compound  space group  case  expt.  functional  remark  low-frequency dielectric constant
cesium magnesium gold selenide (CsMgAuSe$_2$)  Cmme  -  -  PBEsol  -  10.3
LiTaS3  R3c  -  -  r2SCAN  doubtful  74.3
double perovskite CaHe$_2$ZrF$_6$  -  -  -  r2SCAN  -  5.5
potassium lanthanum sulfide  P6$_3$/mmc  -  -  PBEsol  -  12.6
carbon dioxide  C2  (001) in-plane biaxial strain of -3%  unstrained CO2 (Pa-3): static permittivity = 2.12 (polycrystal, 96% dense, time-domain reflectometry)  r2SCAN  -  5.2
MgGa2S3Se  P1  -  -  PBEsol  -  8.8
orthorhombic indium orthovanadate  -  -  -  PBEsol+U  -  9.5
sodium lithium magnesium sulfide (NaLiMgS$_2$)  P3m1  -  -  PBEsol  -  8.3
magnesium aluminum selenide (MgAl$_2$Se$_4$)  I$\bar{4}$2m  (001) in-plane biaxial strain of -1.5%  -  LDA  -  8.3
C3S  P$\bar{4}$3m  -  -  r2SCAN  -  10.3
magnesium indium tin oxide (MgIn$_2$SnO$_6$)  R3  +1% strain applied along the [1$\bar{1}$00] axis  -  PBEsol  -  12.2
Cu$_2$SiS$_3$  Cmc2$_1$  (010) in-plane biaxial strain of +0.75%  -  PBEsol  -  10.9